formula & space group & system & functional & remark & theoretical band gap [eV] & experimental value \\
\hline
Zn5Hg2Se7 & No. 160 & - & PBEsol+D3 & doubtful: the gap is so narrow that the bands may be crossed or inverted & 0.14 & - \\
Cd2SnS3 & No. 71 & - & DFT (LDA) & - & 0.00 & - \\
CdHgZn2S4 & No. 39 & - & PBEsol+D3(BJ) & - & 0.90 & - \\
Na3TeF & No. 221 & +1.5% biaxial strain in (001), no Poisson relaxation & DFT-r2SCAN & - & 2.89 & - \\
TaGe & No. 216 & - & DFT-HSE06 & - & 0.00 & - \\
Ag2AlGaSTe3 & P1 & - & DFT-r2SCAN & - & 1.27 & - \\
Mo3GaC2 & P63/mmc & - & vdW-DF2 & - & 0.00 & - \\
Rb3KZn2Pb2 & No. 6 & - & DFT-HSE06 & - & 0.50 & - \\
B2 SrO & - & pressure: 20 GPa & r²SCANh & - & 4.02 & SrO (rocksalt, Fm-3m) at ambient pressure: band gap 6.1 eV (powder, O K-edge XES and XAS) \\
Fr3CuAg2Bi2 & C2/m & on the lattice of Fr3CuAg2Sb2 & DFT-PBEsol & - & 0.96 & - \\
CH4N2Se & No. 26 & pressure: 3 GPa & HSE06+D3 & - & 3.75 & - \\
PbHgSe2 & No. 38 & - & DFT-HSE06 & - & 0.00 & - \\
NbMoCu3Al3 & Pmm2 & - & DFT-r2SCAN & - & 0.00 & - \\
Au8Cd3 & C2/m & on the lattice of Au8Ag3 & DFT-HSE06 & - & 0.00 & - \\
Ga2B3NP4 & R3m & - & DFT-HSE06 & - & 0.00 & - \\
NbPdTe4 & No. 8 & - & r²SCAN+rVV10 & - & 0.00 & - \\
PbSnS2 & No. 38 & - & TPSS & - & 0.66 & PbSnS2 (Pnma): optical gap 1.05 eV \\
Pt3AuZn4 & No. 123 & - & DFT-PBEsol & - & 0.00 & - \\
BaCuTe2 & No. 129 & - & DFT-HSE06 & - & 0.00 & - \\
C16H11BrO & No. 14 & pressure: 1 GPa & rev-vdW-DF2 & - & 1.88 & - \\
TaNb2Cr2N5 & No. 44 & pressure: 10 GPa & DFT-r2SCAN & - & 0.00 & - \\
La3Cu3Sb4 & No. 220 & biaxial ε∥ = +0.75%, (110) plane & DFT-HSE06 & - & 0.51 & - \\
CoNi2Se4 & No. 12 & - & rSCAN & - & 0.00 & - \\
Mg4Te3S & No. 38 & - & DFT-HSE06 & - & 2.54 & - \\